Ni3Cu4 [C2/m, #12]
functional: PBEsol
minimum first-shell distance around Ni: 2.440 Å
largest Ni–ligand distance in the first coordination shell: 2.509 Å

Sc2F3Cl3 [P-6m2, #187]
functional: PBEsol
remark: without LO-TO splitting
highest Γ-point phonon frequency: 405 cm⁻¹

SnGeO4 [I-4m2, #119]
functional: MACE-MPA-0 (machine-learned potential)
isotropic shear modulus μ (Hill approximation): 61.83 GPa
Young's modulus (Voigt–Reuss–Hill average): 162.8 GPa
c11: 268.3 GPa
c12: 76.23 GPa
c13: 112.0 GPa
c33: 199.1 GPa

TaMoC2 [R-3m], +3.6% biaxial strain in the (10-10) plane
functional: LDA
DOS at E_F: 0.465 states/eV per atom
Fermi velocity averaged over the Fermi surface: 5.994 10⁵ m/s

TiSnS4 [Imma, #74], at 2 GPa
functional: PBE
average volume per atom: 21.6 Å³/atom

Zr3Mo4CrN8 [P3m1, #156], +1.6% uniaxial strain along [0001]
functional: PBEsol
remark: doubtful
calculated bandgap energy: 0.00 eV

In2Ga3AlN6 [Pm, #6], -0.75% biaxial strain in the (001) plane
functional: HSE06@PBE
calculated lowest direct band-gap energy E_dir: 1.599 eV

Be2TaScSi2 [P-3m1, #164], at 4 GPa
functional: PBEsol
unit-cell edge length a: 3.646 Å
cell parameter along the c axis: 6.838 Å
calculated density: 6.329 g/cm³
mean nearest-neighbor separation: 2.297 Å

Cu3Sc2AlO6 [C2/m, #12]
functional: SevenNet-0 (machine-learned potential)
enthalpy of formation: -2.29 eV atom⁻¹

B2 AlNi [Pm-3m, #221], +3% biaxial strain in the (111) plane
functional: PBE
remark: without LO-TO splitting
highest Γ-point phonon frequency: 303 cm⁻¹

4H-silicon carbide, -3.6% biaxial strain in the (0001) plane, other dimensions held
functional: Tersoff (force field)
strain energy per atom: 55.33 meV per atom
average in-plane stress (tensile positive): -25.62 GPa

ZrTaSnSe6 [P3m1, #156]
functional: r2SCAN+D3(BJ)
enthalpy of formation: -0.94 eV atom⁻¹

LiInSeTe [P3m1, #156]
functional: AM05
remark: doubtful: it includes the strain energy of another functional's geometry
enthalpy of formation: -0.62 eV atom⁻¹

Ti3Ta2Ru4Cu [P4mm, #99]
functional: MACE-MPA-0 (machine-learned potential)
lowest ω_opt(Γ) (< 0 if imaginary): 47.85 cm⁻¹

zinc-blende indium arsenide, +3.6% shear strain between [001] and [110]
functional: r²SCAN
calculated bandgap energy: 0.18 eV
experimental value: unstrained InAs (F-43m): band gap = 0.35 eV (298 K)

Y2TaNbO8 [P2, #3], at 12 GPa
functional: GW (G₀W₀@PBE)
calculated lowest direct band-gap energy E_dir: 5.661 eV

Cr2MnFe [P4/mmm]
functional: WC
calculated bandgap energy: 0.00 eV

cubic BTO [Pm-3m, #221], +0.5% uniaxial strain along [110]
functional: PET-OMAD-S+D3(BJ) (machine-learned potential)
strain energy per atom: 0.285 meV per atom
longitudinal stress in uniaxial tension (+) or compression (−): 1.477 GPa

MgCdTe2 [P-4m2, #115], -1.2% uniaxial strain along [001]
functional: SevenNet-l3i5 (machine-learned potential)
average volume per atom: 35.3 Å³/atom

hcp cadmium, +1% biaxial strain in the (0001) plane
functional: MACE-MPA-0 (machine-learned potential)
lowest ω_opt(Γ) (< 0 if imaginary): 31.49 cm⁻¹

2H-barium manganite [P63/mmc, #194]
functional: PBEsol
largest single-site spin moment (m_max): 2.670 Bohr magnetons
experimental value: ordered moment = 1.31 μB (for Mn, 1.7 K, neutron powder diffraction)

Cu2NiSn [Cmcm, #63]
functional: PBE
unit-cell edge length a: 5.369 Å
b-axis length: 9.619 Å
cell parameter along the c axis: 4.330 Å
calculated density: 9.044 g/cm³
mean nearest-neighbor separation: 2.591 Å
minimum first-shell distance around Ni: 2.635 Å

Ga2Al2SbAs3 [R3m, #160], +4.5% biaxial strain in the (11-20) plane
functional: PBEsol
calculated bandgap energy: 0.00 eV

tantalum carbide [P63/mmc, #194], on the lattice of TaN
functional: PBE
density of states N(E) averaged over approximately E_F ± 0.2 eV: 0.622 states/eV per atom
Fermi velocity averaged over the Fermi surface: 4.516 10⁵ m/s

delta′-niobium nitride [P63/mmc, #194], +1% biaxial strain in the (0001) plane
functional: r²SCAN
strain component in the direction normal to (0001): -0.495 %

Zn2Sn2C3 [R3m, #160]
functional: PET-OMat-S (machine-learned potential)
enthalpy of formation: 0.85 eV atom⁻¹

RbLi2Sb [Fm-3m, #225]
functional: SCAN
m_e*: 0.42 mₑ

PrBi2O4Cl [P4/mmm]
functional: PBEsol
magnetization M: 0.23 Bohr magnetons per atom

ScSnSe2I [I-4m2, #119]
functional: HSEsol
calculated lowest direct band-gap energy E_dir: 0.862 eV

Ga7BN8 [Pm, #6]
functional: PET-OMAD-S (machine-learned potential)
average volume per atom: 10.5 Å³/atom

PbGeO2 [Cm, #8]
functional: rev-vdW-DF2
average Pb-site bond length (4 nearest neighbors): 2.437 Å

NbTaV2O8 [Pm, #6]
functional: PBE
average volume per atom: 11.3 Å³/atom